When WB (Cmcm) is measured, a = 3.135, b = 8.454, c = 3.066 Å (on the paper's own axes). PBEsol gives orthorhombic tungsten monoboride a lattice constant a of 3.153 Å, a lattice constant b of 8.4454 Å and a lattice constant c of 3.0835 Å.

rev-vdW-DF2 gives NCCHO on Cu(111) a zero-point energy change on adsorption of 0 eV, a net Bader charge on the adsorbate of -0.69 e, a work function change on adsorption (one adsorbate per 0.9 nm²) of -0.35 eV and a highest harmonic wavenumber of the adsorbate of 2911 cm-1.

RPBE-D3//r2SCAN+rVV10 predicts that octafluorocyclobutane adsorbed on amorphous SiO2 with 4.1 Si-CH3 per nm² (coverage 0.69 per nm², intact) (remark: not checked against measurements; one small patch, and a learned potential made the glass) has an adsorption energy (negative if bound) of -0.22 eV.

LAK on r2SCAN geometries predicts that an O atom (bonded to 1 In, 1 Ga and 1 Zn; 3.97 Å from the defect) at interstitial H (charge +1; as a hydroxyl; nearest metals Zn at 2.2 Å, Ga at 2.4 Å, Zn at 2.4 Å, In at 2.6 Å and In at 2.8 Å) in a-InGaZnO (In:Ga:Zn = 2:1:1) (remark: such values missed their lab check; a learned potential made the glass) has a quadrupole coupling C_Q of ¹⁷O of 4.16 MHz.

RPBE//rev-vdW-DF2 gives CH3 adsorbed on Rh(111) precovered with 6.0 CO per nm² (1.01 nm² cell) (remark: the same calculation in rev-vdW-DF2 missed its lab check on clean surfaces) an adsorption energy (negative if bound) of -1.38 eV and a change in adsorption energy from the clean surface (positive if weaker) of 0.03 eV.

r2SCAN+rVV10 predicts that tricarbonyl(cycloheptatriene)molybdenum adsorbed on bare Ru(0001) slab (1.01 nm² cell) (remark: the adsorbed molecule has a nearly broken bond) has a change in the cell's dipole moment on adsorption (positive if its positive end points outward) of 0.39 e Å, a change in work function on adsorption of -0.74 eV, a zero-point correction to the adsorption energy of -0.19 eV and a harmonic entropy of adsorption (250 °C, 1 bar) of -237 J/(mol K).

rev-vdW-DF2 predicts that Mn(SiCl₃)(CO)₅ in the solid state (molecular crystal, space group P21/c, 8 formula units per primitive cell) (remark: this method missed its lab check on differences between like compounds; probably too high, as the crystal has no thermal expansion or disorder; a very soft mode may overstate the entropy and pressure) has a sublimation entropy at 298 K and 1 bar of 215 J/(mol K).

r2SCAN ΔSCF gives an O-site vacancy in cubic yttrium oxide (charge +2, atom: Y with 5 O at 2.13 to 2.27 Å, 2.6 Å from the defect) (remark: such values missed their lab check, which had only other elements) a core-level Y 3d binding-energy shift (relative to the same site in the perfect crystal) of 0.73 eV, a core-level Y 3d binding-energy shift (relative to the mean over Y's sites in the perfect crystal) of 0.71 eV, an initial-state part of the Y 3d shift (relative to the same site in the perfect crystal) of 0.75 eV and a final-state (screening) part of the Y 3d shift (relative to the same site in the perfect crystal) of -0.02 eV.

PBEsol gives migration of the P interstitial in B1 magnesium oxide (path: the lowest for long-range travel, charge +3) (remark: a rival form or path lies close; not checked against measurements) a lowest principal value of the saddle's elastic dipole less the ground state's orientation average (positive if it expands the crystal) of -5.4 eV, a middle principal value of the saddle's elastic dipole less the ground state's orientation average (positive if it expands the crystal) of 3.7 eV and a highest principal value of the saddle's elastic dipole less the ground state's orientation average (positive if it expands the crystal) of 11.6 eV.

PBEsol gives substitutional W on the Mo site at the 1/2⟨111⟩ screw dislocation in cubic molybdenum (Im3̄m) (Burgers vector 1/2⟨111⟩, line along ⟨111⟩, one defect per 8.1 Å of line) (remark: the same calculation in r2SCAN missed its lab check in other metals; only the best place tried, as it's hardly bound or is repelled) a binding energy to the dislocation (positive if they attract) of 0.00 eV.

r2SCAN+rVV10 gives antipolar orthorhombic (Pbca) HfO₂ doped with 3.12 cat.% Mg, charge-compensated by oxygen vacancies on 1.56% of the O sites (clamped to the polar phase's (111) plane at -1% biaxial strain, in its own lowest orientation, one quasi-random Hf31MgO63 cell) (remark: not checked against measurements) a shortest edge of the pseudocubic cell of 4.982 Å, a middle edge of the pseudocubic cell of 5.040 Å and a longest edge of the pseudocubic cell of 5.202 Å.

rev-vdW-DF2//r2SCAN+rVV10 predicts that AlMe2(OiPr) adsorbed on fluorinated wurtzite ZnO(10-10), with 11.9 F per nm² (coverage 0.75 per nm², reacted: split into AlC3H7OF (with F from the surface, on F, O and Zn) and C2H6 (unbound), 2 Al-C bonds opened and 1 C-C bond formed) (remark: not checked against measurements; electrons probably enter the slab's conduction band, so it's sensitive to the cell and method; counts from the monomer, though the vapour can be largely dimers; the surface is metastable, as it has a lower form; other products may be lower) has a reactive adsorption energy from the gas (negative if exothermic) of -3.21 eV.

transition-state theory on r2SCAN+rVV10 predicts that the reaction O-H* + Mo(MeCp)(CO)2(NO) → O-Mo(CO)2(NO)* + MeCpH (Mo(MeCp)(CO)2(NO) = dicarbonyl(methylcyclopentadienyl)(nitrosyl)molybdenum) at a full inhibitor layer of bis(dimethylamino)dimethylsilane (bound by SiMe2(NMe2)2 + H* → SiC4H12N* + C2H7N; 1.8 per nm²), less one molecule per cell, on amorphous Al₂O₃ with 7.2 OH/nm² (1.11 nm² cell, gas at 10 Pa) (remark: not checked against measurements; one patch of a glass that a learned potential made; the slab has a lower form; with estimated vibrations) has a log10 of the prefactor of the reaction from the adsorbed state in s⁻¹ (250 °C) of 12.7 and a log10 of the rate constant of the reaction from the adsorbed state in s⁻¹ (250 °C) of -1.3.

r2SCAN predicts that an O atom (bonded to 3 Ga; 2.99 Å from the defect) at an O vacancy holding one H (charge +1; as H on metal; the missing O was bonded to 4 Ga; nearest metals Ga at 1.8 Å, Ga at 2.1 Å, Ga at 2.2 Å, Ga at 2.3 Å and Ga at 3.4 Å) in amorphous Ga₂O₃ (a-Ga₂O₃) (remark: not checked against measurements; a learned potential made the glass; without the cell's charged background, about 0.2 eV higher per unit of positive charge; with the core hole its sign may differ) has an initial-state O 1s binding-energy shift (relative to its element's mean in the defect-free film) of 0.41 eV and an initial-state O 1s binding-energy shift (relative to the same atom without the defect) of 0.00 eV.

PBE0-D3(BJ)//ωB97X-D3(BJ) gives ion-pair production in the gas phase (e + AcOH → CH₃CO⁺ + OH⁻ + e) (parent molecule: acetic acid) (remark: not checked against measurements) a thermochemical threshold energy at 0 K of 10.08 eV.

PBEsol gives wurtzite Al₀.₆₇Sc₀.₃₃N with 33.3% Ga on the cation sublattice (stress-free, one quasi-random Sc16Al16Ga16N48 cell) (remark: the same calculation in r2SCAN+rVV10 missed its lab check) an optical permittivity perpendicular to c of 5.80 and an optical permittivity along c of 6.05.

rev-vdW-DF2 gives C in place of one Ir atom in the top plane of the Ir(100) surface (C relaxes off the site) (remark: this method missed its lab check on pure metals; the real surface reconstructs, unlike this one) a substitution energy (C taken from gaseous CH4 minus 2 H2, Ir returned to solid Ir) of 1.74 eV and a segregation energy (from the like site 3.8 Å deep, negative if this site is favored) of -2.68 eV.

HSE06 on r2SCAN geometries predicts that an O atom (neighbours Zn at 1.94 Å (which has 4 O), Zn at 1.99 Å (4 O), Zn at 2.00 Å (4 O), Ga at 2.09 Å (5 O); 2.42 Å from the defect) at interstitial H (charge 0; as H on metal; nearest metals Zn at 1.7 Å, Zn at 1.7 Å, Zn at 2.4 Å, Ga at 3.0 Å and Ga at 3.3 Å) in amorphous ternary oxide containing gallium and zinc in a mole ratio of 1 to 5 (remark: a learned potential made the glass; this form is never the stable one in HSE06) has a net s spin on the atom (in its PAW sphere) of 0.004 electrons and a net p spin on the atom (in its PAW sphere) of 0.111 electrons.

LDA predicts that a rocksalt-structured MgO/BeO superlattice with (001) interfaces (5 and 1 cation planes in turn, stress-free, space group Pmc21, pseudocubic axes a ≤ b) (remark: the same calculation in r2SCAN+rVV10 missed its lab check; functionals give different space groups) has a soft-mode frequency along a of 404 cm-1, a soft-mode frequency along b of 319 cm-1, a soft-mode frequency along c of 238 cm-1, a soft-mode share of the ionic permittivity along a of 0.53, a soft-mode share of the ionic permittivity along b of 0.16 and a soft-mode share of the ionic permittivity along c of 0.42.

PBEsol predicts that the band of the C-H stretch of CH3 bonded to Al and Si (one mode per cell) at the reacting site after the step SiMe3(NMe2) → SiMe3* + NMe2* on bare AlN(10-10) (0.9 nm² cell) (remark: not checked against measurements; the product may have lower forms; rough, from few k-points) has an infrared intensity (per cell, summed over both in-plane directions) of 2.0 km/mol.

RPBE predicts that the vacancy left by removing one Si atom from the Rh/Si-terminated (010) surface of MnP-type RhSi (ideal cut) (remark: the same calculation in r2SCAN missed its lab check on pure metals' adatoms; a lower path may exist) has a migration barrier (along [100]) of 1.25 eV, an activation energy of diffusion, formation plus migration (along [100], stoichiometric crystal at 300 °C) of 1.91 eV, a migration barrier (across [100]) of 1.26 eV and an activation energy of diffusion, formation plus migration (across [100], stoichiometric crystal at 300 °C) of 1.92 eV.

HSE06 on r2SCAN+rVV10 geometries predicts that ZrO₂ + 6.25 at.% Ge (cation basis), orthorhombic Pbca, antipolar (clamped to the polar phase's (001) plane at +3% biaxial strain, in its own lowest orientation, one quasi-random Zr30Ge2O64 cell) (remark: not checked against measurements) has a calculated band gap (counting any defect levels) of 4.86 eV.

r2SCAN predicts that a Si dangling bond (backed by two N and one O) with added OH near the interface of Si4O5N2 on Si(001) (4.1 Å into the amorphous Si4O5N2 from interface 1) (remark: one site in one model; this method missed its lab check) has a O-H bond length (charge state 0) of 0.960 Å, a harmonic O-H stretch wavenumber (charge state 0) of 3810 cm-1, an anharmonic O-H stretch wavenumber (charge state 0) of 3632 cm-1, a harmonic O-D stretch wavenumber (charge state 0) of 2774 cm-1 and an anharmonic O-D stretch wavenumber (charge state 0) of 2678 cm-1.

r2SCAN-D4//ωB97X-D3(BJ) gives the gas-phase dissociative ionization e⁻ + InMeF → InMe⁺ + F + 2 e⁻ (remark: not checked against measurements) a thermochemical threshold energy at 0 K of 11.13 eV.

r2SCAN predicts that the recoil ejection of O from the surface of initially bare TiN(100), then modified (N replaced by 2 O: 8.4 per nm²) (kick along the outward normal to the O atom, which has 2 O-Ti bonds to the surface and is outermost, 0.71 nm² cell at 0 K) (remark: not checked against measurements) has a frozen-atom removal energy (to take neutral O far away with every atom frozen) of 9.27 eV.

r2SCAN+rVV10 predicts that a C atom (bonded to 3 H and N, and to Ru of the surface; one of 2 alike) of intact adsorbed Sn(NMe2)4 on bare RuAl(110) (coverage 1.00 per nm²) (remark: partly dissociated, with a bond stretched by over 18%; at best metastable, as a reacted form is lower) has a shortest bond length C-H of 1.10 Å, a longest bond length C-H of 1.16 Å, a bond length C-N of 1.44 Å, a bond length C-Ru (to the surface) of 2.51 Å and a height above the adsorbate-free surface's top heavy atom of 2.4 Å.

PBEsol + SOC + Landauer transport predicts that the body-centred cubic W(110) / H / body-centred cubic W(110) stack with H at 3.5 × 10¹⁴ cm⁻² (listed from the bottom up, close-packed rows parallel) (remark: the same calculation in r2SCAN missed its lab check on sharp joins of pure metals; an idealized interface) has a specific resistance of 0.225 fΩ m², a mean electron reflection probability of 14.5 % and a Landauer conductance per area of 0.6411 ×10¹⁵ S/m².

r2SCAN+rVV10//rev-vdW-DF2 predicts that *SiCl₂F → *SiClF + *Cl on the Co/Si-terminated CoSi(100) facet (remark: the same calculation in rev-vdW-DF2 missed its lab check; the slab's lower magnetic state isn't used) has an activation barrier from the adsorbed reactant of 0.13 eV.

RPBE//rev-vdW-DF2 gives SiHI2 adsorbed on Ni/Si-terminated NiSi(111) precovered with 2.6 Si per nm² (1.16 nm² cell) (remark: the same calculation in rev-vdW-DF2 missed its lab check on clean surfaces; an adsorbed state may be short-lived) a change in adsorption energy from the clean surface (positive if weaker) of 0.13 eV.

HSE06 on r2SCAN geometries gives a Ga atom (neighbours O at 1.79, 1.84 and 1.91 Å; nearest metal Ga at 2.85 Å; 1.88 Å from the defect) with the most spin in its sphere at an O vacancy (charge +1; the missing O was bonded to 2 Ga; nearest metals Ga at 1.7 Å, Ga at 1.9 Å, Ga at 2.6 Å, In at 3.3 Å and In at 3.6 Å) in amorphous ternary oxide containing indium and gallium in a mole ratio of 1 to 2 (remark: a learned potential made the glass; this form is never the stable one in HSE06) a net s spin on the atom (in its PAW sphere) of 0.063 electrons, a net p spin on the atom (in its PAW sphere) of 0.098 electrons and a net d spin on the atom (in its PAW sphere) of 0.012 electrons.

HSE06 predicts that a Be atom occupying a W lattice site in 2H-tungsten disulfide (with the pure elements as reservoirs) (remark: a lower state may be missing; a hybrid suits this metal reservoir poorly; not checked against measurements) has a formation energy with Fermi level in mid gap of 4.39 eV, a most stable charge with Fermi level in mid gap of -1 e, a formation energy with Fermi level at valence band top (charge -1) of 5.18 eV and a formation energy with Fermi level at valence band top (charge -2) of 6.22 eV.

ωB97M-V//PBE0-D3(BJ) predicts that the gas-phase reaction BCl3(NHMe2) → BCl3 + HNMe2 (remark: this method missed its lab check) has a bond dissociation enthalpy at 298 K of 135.0 kJ/mol, a Gibbs energy of reaction at 298 K and 1 bar of 83 kJ/mol, a Gibbs energy of reaction at 500 K and 1 bar of 47 kJ/mol and a Gibbs energy of reaction at 700 K and 1 bar of 13 kJ/mol.